DFT results

## ScBiO3 in Cc, -0.75% uniaxial strain along [001]
PBEsol results
volume per atom: 13.5 A^3/atom
experiment: unstrained ScBiO3 (C2): volume = 13.73 Å³/atom (diffraction)

## MgLa2Li3Al4 in P-4m2, tetragonal, on the lattice of MgLa2Zn3Al4
HSE06 results
theoretical E_g: 0.00 eV